DFT results

When intermetallic CeAu2Ga2 [I4/mmm] is calculated with WC, the calculated bandgap is 0.0 eV.
We ran r2SCAN50 on BrC$_{2}$NO [P$\bar{1}$] (constrained to the C$_{2}$ClNO lattice) and found that its calculated bandgap is 6.8 eV.
We ran HSEsol on Au7Si2 [P-3m1] and found that its calculated bandgap is 0.0 eV.
We ran HSE06 on potassium niobium oxide [Pm$\bar{3}$m] (+1% uniaxial strain parallel to [001]) and found that its calculated bandgap is 2.8 eV.
We ran DD-RSH-CAM on YTaN2O [Fmmm] and found that its calculated bandgap is 1.7 eV. Measurements on YTaN2O (alloy, Pnma) find a band gap of 2.1 eV (diffuse reflectance).
When lithium aluminum selenide [I$\bar{4}$2d] (-1.6% uniaxial strain parallel to [100]) is calculated with HSE06, the calculated bandgap is 4.0 eV. Experimentally, unstrained LiAlSe2 (Pna21) has a band gap of 3.6 eV (powder, optical band gap).
When cubic O$_{3}$SrTa is calculated with WC, the calculated bandgap is 0.0 eV.
When Tl2GeClBr5 [I4mm] is calculated with CAM-B3LYP, the calculated bandgap is 4.7 eV.
We ran r2SCAN on GaNSiSr$_{2}$ [P2$_{1}$/m] and found that its calculated bandgap is 0.3 eV.
We ran HSE06 on InKP$_{2}$S$_{7}$ [C2] and found that its calculated bandgap is 3.2 eV.
We ran rev-vdW-DF2 on the Co-Pt-Pd-Cu compound CoPtPdCu [P4mm] (parallel magnetic moments) and found that its calculated bandgap is 0.0 eV.
When CdPb$_{2}$S$_{2}$Se [C2] is calculated with r2SCAN+SOC, the calculated bandgap is 0.6 eV.